compound, space group, case, theory, remark, result, measured
3R-InCuO2, -, -, PBEsol, doubtful, mean electron effective mass 0.49 m_e, -
A15 V3Si, Pm-3n, at 6 GPa, PBEsol, -, computed band gap 0.00 eV, "V3Si (Pm-3n) at ambient pressure: band gap = 0 eV (a metal, no gap)"
hexagonal C1 N2 Ta1 W2, "P-6m2, hexagonal", -, PET-MAD-S 1.6 (machine-learned potential), without LO-TO splitting, highest zone-center phonon frequency 534 cm-1, -
AlB2P2As, I-4m2, -, PBEsol, doubtful, mean electronic relative permittivity 10.41; long-wavelength refractive index (mean over directions) 3.227, -
tetragonal C1 La1 Ru1, "P4/nmm, tetragonal", -, r²SCAN, -, lowest optical phonon at the zone centre (negative if imaginary) 40.66 cm⁻¹, -
Zn2SSe, P-4m2, -3% biaxial strain in the (001) plane, LDA, -, "energy relative to the unstrained cell 11.56 meV/atom; mean in-plane stress, positive in tension -3.071 GPa", -
tetragonal Al2 Ir1 Nb1, "P4/mmm, tetragonal", -, PET-MAD-S 1.6 (machine-learned potential), without LO-TO splitting, highest zone-center phonon frequency 387 cm-1, -
zinc-blende GaP, F-43m, -, r²SCAN, -, mean electron effective mass 0.30 m_e, "electron mass = 0.25 m_e (n-type, cyclotron mass, B along [100], pulsed-field cyclotron resonance)"
tetragonal Ge1 Si2 Sn1, "P-4m2, tetragonal", -, B3PW91, -, computed smallest direct gap 1.368 eV, -
rock-salt CaO, Fm-3m, -, LDA, -, volume 13.1 Å³/atom, "volume = 13.94 Å³/atom (298 K, diffraction)"
full-Heusler LuNi2Sn, -, -, MS2, -, density of states within about 0.2 eV of the Fermi level 0.632 states/eV per atom; mean Fermi velocity 3.975 10⁵ m/s, -
rutile-type ZnF2, -, under an applied pressure of 4 GPa, PBEsol, -, change in volume -3.247 %, -